Computed values

[PBE+D3(BJ)] cubic BaCl2 (Fm-3m, no. 225), +0.5% strain applied along the [001] axis: electron effective mass = 0.34 m_0
[DFT (PBEsol)] SnTe (R-3m), on the lattice of GeTe (remark: without LO-TO splitting): highest phonon wavenumber at q = 0 (without LO–TO splitting) = 108 1/cm; vs experiment: unstrained SnTe (rock salt, Fm-3m): zone-centre TO phonon 3.2 meV, or 25.8 cm⁻¹ (4 K)
[DFT (PBE)] monoclinic Ga2Al2N2AsP (P2, no. 3), +1% (001) biaxial strain (remark: doubtful): electronic DOS in a window of about ±0.2 eV centered on the Fermi energy = 0.106 states/eV per atom
[PBE0@PBE] SiCO4 (P21), +2.4% biaxial strain in the (010) plane: theoretical lowest direct bandgap = 9.229 eV
[PBE+D3(BJ)] TiPtS4 (P-3m1): bulk modulus K = 49 GPa
[PET-OMat-S (machine-learned potential)] TaMoCo4 (F-43m): E_f = -0.1 eV per atom
[PBE+D3(BJ)] hexagonal VSSe (P-6m2, no. 187): lattice parameter a = 3.216 Å, c-axis length = 11.90 Å, calculated density = 5.049 g/cm³, average nearest-neighbor distance = 2.413 Å, shortest S–neighbor distance in the first coordination shell = 2.363 Å, maximum distance from S to its first-shell neighbors = 2.363 Å
[DFT (PBE)] triclinic Zn4SnGeSi2N8 (P1, no. 1): electron effective mass = 0.22 m_0
[DFT (PBEsol)] tetragonal FePtNi6 (P4/mmm, no. 123): calculated density = 11.24 g/cm³, average nearest-neighbor distance = 2.467 Å, lattice parameter a = 3.549 Å, c-axis length = 7.076 Å, mean Fe-site bond distance (CN = 12) = 2.472 Å
[PET-MAD-S 1.6 (machine-learned potential)] tetragonal CdF2 (P42/mnm, no. 136), +1.2% (001) biaxial strain: volume per atom = 15 Å^3/atom; vs experiment: unstrained CdF2 (Fm-3m): volume 13.03 Å³/atom (diffraction)
[DFT (PBEsol)] NbTe2, 2D sheet: work function Φ = 5.1 eV
[DFT (PBEsol)] NdMn2Si2 (I4/mmm), +2% uniaxial strain along [001], other dimensions held: total magnetic moment per atom = 1.3 μ_B/atom; vs experiment: unstrained NdMn2Si2 (ThCr2Si2 type, I4/mmm): saturation moment per atom 1.03 μB (powder, 4.2 K, at 20 kOe, Faraday method)
[DFT (r2SCAN)] monoclinic In4GaAlN6 (Cm, no. 8), -2.4% strain applied along the [100] axis: hole eff. mass (directional harmonic avg.) = 0.308 m_0, energy relative to the unstrained structure = 5.165 meV atom⁻¹, σ (uniaxial, tension positive) = -4.770 GPa
[SevenNet-l3i5 (machine-learned potential)] rhombohedral Hg2SeTe (R3m, no. 160), constrained to the Cd2SeTe lattice (remark: without LO-TO splitting): highest phonon wavenumber at q = 0 (without LO–TO splitting) = 155 1/cm
[DFT (PBE)] tetragonal Co2FeIn (P4/mmm, no. 123) (remark: doubtful): electronic DOS in a window of about ±0.2 eV centered on the Fermi energy = 0.373 states/eV per atom, electron spin polarization in an energy window around E_F = 17.05 %
[rev-vdW-DF2] monoclinic Ti2SiTe6 (C2/m, no. 12), +1% (001) biaxial strain: electronic DOS in a window of about ±0.2 eV centered on the Fermi energy = 0.419 states/eV per atom, mean in-plane stress (negative in compression) = 0.919 GPa